## rhombohedral GaInO₃ [R-3, #148]
PBEsol results
a: 5.242 Å
c-axis lattice parameter: 14.12 Å
ρ_calc: 6.897 g/cm³
mean nearest-neighbour (NN) spacing: 1.988 Å

## monoclinic NbTiN₂ [P2/m, #10], -0.8% biaxial strain in the (001) plane
LDA results
a: 5.219 Å
b lattice parameter: 2.981 Å
c-axis lattice parameter: 7.434 Å
ρ_calc: 7.271 g/cm³
mean nearest-neighbour (NN) spacing: 2.101 Å
shortest bond length from Ti to its first coordination sphere: 2.072 Å

## PdAg4Cd2In [R-3m], at 4.5 GPa
PBE results
a: 4.653 Å
c-axis lattice parameter: 23.07 Å
ρ_calc: 10.11 g/cm³
mean nearest-neighbour (NN) spacing: 2.814 Å
shortest bond length from Ag to its first coordination sphere: 2.773 Å
longest Ag–X distance (X = first-shell neighbor): 3.340 Å

## orthorhombic CoNaO₂ [Pmmn, #59], +2% uniaxial strain along [001]
PBE results
a: 2.836 Å
b lattice parameter: 4.782 Å
c-axis lattice parameter: 6.355 Å
ρ_calc: 4.389 g/cm³
mean nearest-neighbour (NN) spacing: 2.006 Å
shortest bond length from Co to its first coordination sphere: 1.887 Å

## Co2SiO4 [Fd-3m]
PBEsol results
a: 8.062 Å
ρ_calc: 5.323 g/cm³
mean nearest-neighbour (NN) spacing: 1.772 Å
shortest bond length from Co to its first coordination sphere: 2.071 Å
longest Co–X distance (X = first-shell neighbor): 2.071 Å
measured: a = 8.14 Å (spinel, high-pressure form), density 5.173 g/cm³ (γ (spinel), 296 K, X-ray diffraction)

## moissanite-6H (SiC), +1.2% biaxial strain in the (11-20) plane
PBEsol results
a: 3.104 Å
c-axis lattice parameter: 15.29 Å
ρ_calc: 3.157 g/cm³
mean nearest-neighbour (NN) spacing: 1.893 Å
shortest bond length from Si to its first coordination sphere: 1.892 Å
longest Si–X distance (X = first-shell neighbor): 1.913 Å
measured: unstrained SiC (6H, P63mc): a = 3.081, c = 15.11 Å (ceramic, X-ray diffraction), density 3.21 g/cm³ (calculated from cell, X-ray)

## PbRu2SnO6 [P4/mmm], at 8 GPa
LDA results
a: 3.847 Å
c-axis lattice parameter: 7.650 Å
ρ_calc: 9.154 g/cm³
mean nearest-neighbour (NN) spacing: 2.073 Å
shortest bond length from Pb to its first coordination sphere: 2.720 Å
longest Pb–X distance (X = first-shell neighbor): 2.762 Å

## Mo₂SeS₃, isolated sheet
LDA results
a: 3.147 Å
b lattice parameter: 5.445 Å
mean nearest-neighbour (NN) spacing: 2.393 Å
distance between the outermost atomic planes: 3.254 Å
shortest bond length from Mo to its first coordination sphere: 2.369 Å
longest Mo–X distance (X = first-shell neighbor): 2.498 Å

## rock-salt LiCl [Fm-3m], +2% biaxial strain in the (111) plane
PBEsol results
a: 5.111 Å
ρ_calc: 2.111 g/cm³
mean nearest-neighbour (NN) spacing: 2.555 Å
shortest bond length from Cl to its first coordination sphere: 2.555 Å
longest Cl–X distance (X = first-shell neighbor): 2.555 Å
(111) out-of-plane strain: -1.070 %
measured: unstrained LiCl (Fm-3m): a = 5.1 Å, density 2.07 g/cm³ (theoretical density)

## orthorhombic SnEu₂Li₂ [Fdd2, #43]
PBE+U results
a: 10.47 Å
b lattice parameter: 17.00 Å
c-axis lattice parameter: 6.447 Å

## TaSbO5 [Amm2], -1.6% uniaxial strain along [010]
PBEsol results
a: 3.843 Å
b lattice parameter: 3.801 Å
c-axis lattice parameter: 13.13 Å
ρ_calc: 6.628 g/cm³
mean nearest-neighbour (NN) spacing: 1.925 Å
shortest bond length from O to its first coordination sphere: 1.864 Å

## trigonal MgCu₂SiO₄ [P-3m1, #164]
PBE results
a: 2.950 Å
c-axis lattice parameter: 11.67 Å
ρ_calc: 4.598 g/cm³
mean nearest-neighbour (NN) spacing: 1.858 Å

## tetragonal PbSiS₄ [I-4, #82], at 1.5 GPa
PBEsol results
a: 5.381 Å
c-axis lattice parameter: 9.691 Å
ρ_calc: 4.303 g/cm³
mean nearest-neighbour (NN) spacing: 2.187 Å
shortest bond length from Pb to its first coordination sphere: 2.525 Å
longest Pb–X distance (X = first-shell neighbor): 2.525 Å

## monoclinic Nb₂TaTiN₄ [P2/m, #10], at 2.5 GPa
PBE results
a: 5.331 Å
b lattice parameter: 3.084 Å
c-axis lattice parameter: 5.372 Å
ρ_calc: 9.372 g/cm³
mean nearest-neighbour (NN) spacing: 2.159 Å
average of the 6 shortest interatomic distances from the Ti site: 2.136 Å

## rhombohedral Be₂KBO₃F₂ [R-3c, #167]
PBEsol results
a: 4.431 Å
c-axis lattice parameter: 37.65 Å
ρ_calc: 2.396 g/cm³
mean nearest-neighbour (NN) spacing: 1.598 Å
shortest bond length from F to its first coordination sphere: 1.532 Å
longest F–X distance (X = first-shell neighbor): 1.532 Å
measured: a = 4.42, c = 37.487 Å (291 K, diffraction); Be2KBO3F2 (R32): density 2.4 g/cm³ (single crystal)

## trigonal TaSiC₂ [P3m1, #156], -3% uniaxial strain along [11-20]
LDA results
a: 3.175 Å
c-axis lattice parameter: 16.50 Å
ρ_calc: 8.216 g/cm³
mean nearest-neighbour (NN) spacing: 1.938 Å
shortest bond length from Ta to its first coordination sphere: 2.018 Å
longest Ta–X distance (X = first-shell neighbor): 2.141 Å

## monoclinic FeCu₂O₃ [Pc, #7]
PBE+U results
a: 5.516 Å
b lattice parameter: 5.546 Å
c-axis lattice parameter: 9.811 Å
β angle of the conventional unit cell: 119.7 °

## monoclinic GaGeSiO₆ [P2, #3]
LDA results
a: 5.240 Å
b lattice parameter: 5.926 Å
c-axis lattice parameter: 5.286 Å
ρ_calc: 3.062 g/cm³
mean nearest-neighbour (NN) spacing: 1.664 Å
β angle of the conventional unit cell: 118.3 °

## trigonal Zn₂HgS₂Se [P3m1, #156]
PBE results
a: 4.003 Å
c-axis lattice parameter: 20.22 Å
ρ_calc: 5.614 g/cm³
mean nearest-neighbour (NN) spacing: 2.441 Å

## hexagonal NiCoMo₂P₂ [P-62m, #189]
PBE results
a: 5.808 Å
c-axis lattice parameter: 7.562 Å
ρ_calc: 8.376 g/cm³
mean nearest-neighbour (NN) spacing: 2.284 Å
shortest bond length from P to its first coordination sphere: 2.191 Å
longest P–X distance (X = first-shell neighbor): 2.431 Å

## monoclinic HgMgTe₁₀ [C2/m, #12], at 2 GPa
PBEsol results
a: 10.72 Å
b lattice parameter: 7.781 Å
c-axis lattice parameter: 8.802 Å
ρ_calc: 7.027 g/cm³
mean nearest-neighbour (NN) spacing: 2.819 Å
shortest bond length from Mg to its first coordination sphere: 2.920 Å

## GaInSe₂, isolated sheet
PBEsol results
a: 3.862 Å
mean nearest-neighbour (NN) spacing: 2.554 Å
distance between the outermost atomic planes: 5.095 Å
shortest bond length from Se to its first coordination sphere: 2.504 Å
longest Se–X distance (X = first-shell neighbor): 2.608 Å

## tetragonal Al₃GaN₄ [P-4m2, #115], at 5 GPa
PBEsol results
a: 3.095 Å
c-axis lattice parameter: 8.723 Å
ρ_calc: 4.107 g/cm³
mean nearest-neighbour (NN) spacing: 1.886 Å
shortest bond length from N to its first coordination sphere: 1.877 Å
longest N–X distance (X = first-shell neighbor): 1.928 Å

## orthorhombic Ir₄Fe₃NaO₁₂ [Immm, #71]
PBE+U results
a: 7.588 Å
b lattice parameter: 7.620 Å
c-axis lattice parameter: 7.663 Å

## hexagonal TiS [P-6m2, #187], -2% uniaxial strain along [0001]
PBEsol results
a: 3.241 Å
c-axis lattice parameter: 3.122 Å
ρ_calc: 4.672 g/cm³
mean nearest-neighbour (NN) spacing: 2.437 Å
shortest bond length from S to its first coordination sphere: 2.437 Å
longest S–X distance (X = first-shell neighbor): 2.437 Å
measured: unstrained TiS (P-6m2): a = 3.287, c = 3.21 Å (powder); unstrained TiS (P63/mmc): density 4.46 g/cm³

## monoclinic TiSiO₄ [P2, #3]
PBEsol results
a: 5.823 Å
b lattice parameter: 5.333 Å
c-axis lattice parameter: 9.238 Å
ρ_calc: 2.430 g/cm³
mean nearest-neighbour (NN) spacing: 1.676 Å
β angle of the conventional unit cell: 90.09 °

## Rb3Na2Br5 [I4/mmm], at 4 GPa
PBE results
a: 4.468 Å
c-axis lattice parameter: 31.10 Å
ρ_calc: 3.756 g/cm³
mean nearest-neighbour (NN) spacing: 3.034 Å
shortest bond length from Na to its first coordination sphere: 2.886 Å
longest Na–X distance (X = first-shell neighbor): 3.163 Å

## Ag5NiF8 [R-3m]
PBE+U results
a: 6.803 Å
c-axis lattice parameter: 17.28 Å

## orthorhombic Mo₂WNbS₈ [Pmm2, #25], -3% biaxial strain in the (010) plane
r²SCAN+D3(BJ) results
a: 3.114 Å
b lattice parameter: 12.32 Å
c-axis lattice parameter: 5.403 Å
ρ_calc: 5.806 g/cm³
mean nearest-neighbour (NN) spacing: 2.391 Å
shortest bond length from S to its first coordination sphere: 2.385 Å

## orthorhombic ZnCdSSe [Pmm2, #25], +2.25% biaxial strain in the (100) plane
PBEsol results
a: 3.928 Å
b lattice parameter: 4.146 Å
c-axis lattice parameter: 5.917 Å
ρ_calc: 4.977 g/cm³
mean nearest-neighbour (NN) spacing: 2.440 Å
shortest bond length from Cd to its first coordination sphere: 2.554 Å

## rhombohedral Pd₄Pt [R-3m, #166], +1% uniaxial strain along [0001]
PBEsol results
a: 2.734 Å
c-axis lattice parameter: 34.02 Å
ρ_calc: 14.04 g/cm³
mean nearest-neighbour (NN) spacing: 2.734 Å
shortest bond length from Pd to its first coordination sphere: 2.734 Å
longest Pd–X distance (X = first-shell neighbor): 2.777 Å

## hexagonal BiSnMn₆ [P-6m2, #187], -1% biaxial strain in the (11-20) plane
PBE results
a: 5.506 Å
c-axis lattice parameter: 4.290 Å
ρ_calc: 9.603 g/cm³
mean nearest-neighbour (NN) spacing: 2.522 Å
shortest bond length from Sn to its first coordination sphere: 2.762 Å
longest Sn–X distance (X = first-shell neighbor): 2.797 Å